* Au [Fm-3m]: RPBE bulk modulus K 120 GPa; vs experimental value: bulk modulus 167 GPa (fcc, ultrasonic)
* bcc Mo: PBEsol bulk modulus K 281 GPa; vs experimental value: bulk modulus 261.2 GPa (bcc, polycrystal, 298 K)
* tetragonal NbHfPb2O6 [No. 87]: SevenNet-l3i5 (machine-learned potential) bulk modulus K 155 GPa
* rhombohedral SnSc2CaO6 [No. 148]: PBE bulk modulus K 124 GPa
* monoclinic SnTiMg4O8 [No. 10]: MACE-MPA-0+D3(BJ) (machine-learned potential) bulk modulus K 149 GPa
* alpha-Ge: rev-vdW-DF2 bulk modulus K 61 GPa; vs experimental value: bulk modulus 77 GPa (diamond cubic)
* cubic InLi3 [No. 225]: PET-OMat-S (machine-learned potential) bulk modulus K 24 GPa
* B2 MgAg [Pm-3m]: PBEsol bulk modulus K 73 GPa; vs experimental value: bulk modulus 64.8 GPa (beta', single crystal, 350 K, from single-crystal elastic constants)
* Ag [Fm-3m]: PBE bulk modulus K 91 GPa; vs experimental value: bulk modulus 100 GPa (approximate value)
* Li2Sr [Fd-3m]: LDA bulk modulus K 14 GPa
* Al [Fm-3m]: rVV10 bulk modulus K 79 GPa; vs experimental value: bulk modulus 72 GPa (fcc, isothermal)
* tetragonal InTe: PBEsol bulk modulus K 26 GPa; vs experimental value: bulk modulus 28.7 GPa (high-pressure diffraction)
* HgMg3S2Se2 [Cmm2]: AM05 bulk modulus K 52 GPa
* tetragonal ordered CaCd0.5Zn0.5O2 [No. 123]: SevenNet-l3i5 (machine-learned potential) bulk modulus K 123 GPa
* tetragonal In2NP [No. 115]: PBEsol bulk modulus K 91 GPa
* orthorhombic NbHfC2 [No. 69]: PET-OMat-S (machine-learned potential) bulk modulus K 257 GPa
* wurtzite AlN [No. 186]: PBEsol bulk modulus K 202 GPa; vs experimental value: bulk modulus 202 GPa (wurtzite)
* Zn2GaAl3O8 [Cm]: MACE-MPA-0+D3(BJ) (machine-learned potential) bulk modulus K 193 GPa
* monoclinic Zn2CdCuO4 [No. 6]: MACE-MPA-0 (machine-learned potential) bulk modulus K 112 GPa
* In2GaPAs2 [P3m1]: PET-OMat-S (machine-learned potential) bulk modulus K 54 GPa
* tetragonal In4CuAg [No. 97]: PBEsol bulk modulus K 72 GPa
* monoclinic Co3Mn [No. 12]: PET-OMat-S (machine-learned potential) bulk modulus K 132 GPa
* tetragonal NiCoMn [No. 107]: MACE-MPA-0 (machine-learned potential) bulk modulus K 107 GPa
* hexagonal LuMg2 [No. 194]: WC bulk modulus K 39 GPa
* tetragonal Ni3Co3Cu2 [No. 99]: MACE-MPA-0 (machine-learned potential) bulk modulus K 182 GPa
* monoclinic Ti2ScYO7 [No. 5]: SevenNet-l3i5 (machine-learned potential) bulk modulus K 125 GPa
* monoclinic Ni2Pt3Mn [No. 10]: PET-OMat-S (machine-learned potential) bulk modulus K 185 GPa
* trigonal ordered CGe2.5Si2.5 [No. 156]: GFN1-xTB (tight binding) bulk modulus K 91 GPa
* orthorhombic ordered Ta0.5Nb0.5O2 [No. 65]: PET-OMat-S (machine-learned potential) bulk modulus K 231 GPa
* monoclinic Sc2AsN [No. 8]: PET-OMAD-S (machine-learned potential) bulk modulus K 92 GPa
* cubic BiNiGd [No. 216]: PBEsol bulk modulus K 88 GPa
* TiVMoN3 [P3m1]: PET-OMAD-S (machine-learned potential) bulk modulus K 299 GPa